Simulation summary

PdTe2 in P-3m1 by r2SCAN+rVV10 → lowest zone-centre optic mode frequency (negative when imaginary) 77.05 1/cm
Cd2Zn4SeS5 in P1 by HSE06 → volume per atom 22.2 Å^3/atom
ZrPb2 in No. 63 by LDA → mean density of states in a window of roughly ±0.2 eV centred on EF 0.393 states/eV per atom
CdO (cadmium oxide) in No. 87, uniaxially strained by +2.4% along [100] by PBEsol → volume per atom 19.1 Å^3/atom; vs measured: unstrained CdO (Fm-3m): volume 12.94 Å³/atom (diffraction)
BeCdHgZnS4 in No. 6 by HSE06 → polycrystalline transverse sound velocity 2.368 km/s, θD from elastic constants 286.3 K
ordered CdS0.6Se0.4 in No. 119 by Stillinger-Weber (force field) (remark: without LO-TO splitting) → highest-frequency Γ mode without LO–TO splitting 378 1/cm
GaVO4 in I-4 by PET-OMat-S (machine-learned potential) → lowest zone-centre optic mode frequency (negative when imaginary) 96.72 1/cm
SrCO3 (strontium carbonate) in No. 160 by AFQMC → cohesion energy 5.916 eV/atom
BaCa2PSb in No. 99 by r2SCAN-L → volume per atom 37.7 Å^3/atom
LiCu2P2 in No. 139 by PBEsol → heat of formation -0.36 eV/atom
Sr2AuCu in R3m by vdW-DF3-opt1 → heat of formation -0.41 eV/atom
YPt2Zn3 in No. 44 by r2SCAN+SOC → heat of formation -0.74 eV/atom